AFQMC on the volume (with the RPA's size correction and r2SCAN's curve) run on Al₃SiO₅N (P1, no. 1) finished: volume by AFQMC = 8.46 Å³ per atom, bulk modulus by AFQMC = 250 GPa
AFQMC on the volume (with the RPA's size correction and r2SCAN's curve) run on half-Heusler LiMgP (F4̄3m, no. 216) finished: volume by AFQMC = 17.77 Å³ per atom, bulk modulus by AFQMC = 56 GPa
AFQMC on the volume (with the RPA's size correction and r2SCAN+rVV10's curve) run on magnesite (magnesium carbonate) finished: volume by AFQMC = 9.27 Å³ per atom, bulk modulus by AFQMC = 116 GPa; vs lab value: volume 9.32 Å³/atom (diffraction), bulk modulus 114.7 GPa (Brillouin scattering)
AFQMC on the volume (with the RPA's size correction and r2SCAN's curve) run on zincblende silicon carbide finished: volume by AFQMC = 10.36 Å³ per atom, bulk modulus by AFQMC = 225 GPa; vs lab value: volume 10.35 Å³/atom (diffraction), bulk modulus 224 GPa (β (cubic))